DFT results

At the PBE+U level, EuSc2Se4 (space group Pnma) shows a largest on-site spin moment of 6.730 Bohr magnetons.
According to PBE+U, MnBiF6 (space group Cmme, No. 67) has a largest on-site spin moment of 3.870 Bohr magnetons.
According to WC, GaFe2O4 (space group Imma, No. 74) (under biaxial strain of -0.5% in the (100) plane) has a largest on-site spin moment of 3.626 Bohr magnetons.
At the DFT (PBEsol) level, V2SrBaO6 (space group P-6m2, No. 187) (ferromagnetic (0001) planes stacked antiferromagnetically) shows a largest on-site spin moment of 0.000 Bohr magnetons.
At the r2SCAN meta-GGA level, SbMnO3 (space group I4mm, No. 107) shows a largest on-site spin moment of 3.516 Bohr magnetons.
According to DFT (PBE), manganese selenide (space group Pmc2_1, No. 26) (-1% [100] uniaxial strain) has a largest on-site spin moment of 4.427 Bohr magnetons.
At the PBE+U level, Ni3Li4O3F4 (space group I4/mmm, No. 139) shows a largest on-site spin moment of 1.750 Bohr magnetons.
According to PBE+U, Ni3NaO2F6 (space group P2_1/c, No. 14) has a largest on-site spin moment of 1.790 Bohr magnetons.
At the r2SCAN meta-GGA level, Hg2FeBa2F10 (space group C2/m, No. 12) shows a largest on-site spin moment of 3.840 Bohr magnetons.
At the PBE0 level, manganese dioxide (space group P4_2nm, No. 102) (+1% [110] uniaxial strain) shows a largest on-site spin moment of 2.539 Bohr magnetons. As measured, unstrained MnO2 (P42/mnm) has an ordered moment of 2.34 μB (for Mn).
At the SCAN level, Mn2OTe (space group R-3m, No. 166) shows a largest on-site spin moment of 4.096 Bohr magnetons.
At the HSE06 hybrid DFT level, TaVO4 (space group P-4m2, No. 115) (P = 4.5 GPa) shows a largest on-site spin moment of 1.876 Bohr magnetons.